ordered MgSe0.5S0.5 (P3m1) (3/3 superlattice) was studied in r2SCAN, where its atomic volume equals 24 Å3/atom.
Sn2CdPbTe3Se (Pmmm) was studied in HSE06, where its atomic volume equals 30 Å3/atom.
Within PBEsol, AuTi2 (I4/mmm) is found to have an atomic volume of 17 Å3/atom.
ordered Mg0.5Cd0.5S0.5Se0.5 (P4/mmm) was studied in revTPSS, where its atomic volume equals 21 Å3/atom.
Within r2SCAN, W5AlTa4 (P4/mmm) is found to have an atomic volume of 17 Å3/atom.
GdB6 (Pm-3m) was studied in r2SCAN, where its atomic volume equals 10 Å3/atom. Experimentally, GdB6 (Pm-3m) has a volume of 9.93 Å³/atom (diffraction).
Zn5CaTe6 (P-31m) was studied in TM, where its atomic volume equals 24 Å3/atom.
Within PBEsol, V3NbTa (Cm) (P = 6 GPa) is found to have an atomic volume of 14 Å3/atom.
Within r2SCAN, PdRb2F3Br (Amm2) is found to have an atomic volume of 23 Å3/atom.
Within r2SCAN, HgCd3O4 (Pmmm) (+1.5% uniaxial strain along [010]) is found to have an atomic volume of 13 Å3/atom.
Within HSE12, ScK3Cl6 (R-3) is found to have an atomic volume of 31 Å3/atom.
Within r2SCAN+SOC, AlLaPt (P4/nmm) is found to have an atomic volume of 22 Å3/atom.
Within HSE06, CV2 (P-3m1) (+2.4% [11-20] uniaxial strain) is found to have an atomic volume of 10 Å3/atom. When unstrained CV2 (Pbcn) is measured, the volume is 10.99 Å³/atom (diffraction).
Within HSE06, Au4Zr (I4/m) is found to have an atomic volume of 18 Å3/atom.
chalcopyrite AlCuS2 (P = 2 GPa) was studied in PBEsol, where its atomic volume equals 18 Å3/atom. In the lab, AlCuS2 (I-42d) at ambient pressure shows a volume of 18.38 Å³/atom (diffraction).
AlAgIrNb (F-43m) was studied in PET-OMat-S (machine-learned potential), where its atomic volume equals 16 Å3/atom.
ordered AlAs0.75Sb0.25 (Pmm2) was studied in PET-OMAD-S (machine-learned potential), where its atomic volume equals 24 Å3/atom.
Within r2SCAN+D3(BJ), fcc Ir (Fm-3m) (-1.6% biaxial strain in the (111) plane) is found to have an atomic volume of 14 Å3/atom. Experiment gives unstrained Ir (Fm-3m) a volume of 14.15 Å³/atom (diffraction).
Within MACE-MPA-0 (machine-learned potential), ordered Sr0.5Ca0.5N2 (C2) (-1% [010] uniaxial strain) is found to have an atomic volume of 15 Å3/atom.
Within HSE06, ordered Al1.5Ga0.5SbBi (Fmm2) (-2% [010] uniaxial strain) is found to have an atomic volume of 30 Å3/atom.
Ti2ZnGa (P4/mmm) was studied in LDA, where its atomic volume equals 14 Å3/atom.
Within PBEsol, GaSnAgF6 (P3) ((0001) plane strained biaxially by +3%) is found to have an atomic volume of 14 Å3/atom.
Within PBEsol, SnTi2 (P63/mmc) ((0001) plane strained biaxially by -1.5%) is found to have an atomic volume of 17 Å3/atom. Experiment gives unstrained SnTi2 (P63/mmc) a volume of 17.81 Å³/atom (diffraction).
Within HSE06, Na3ClBr2 (P-3m1) is found to have an atomic volume of 25 Å3/atom.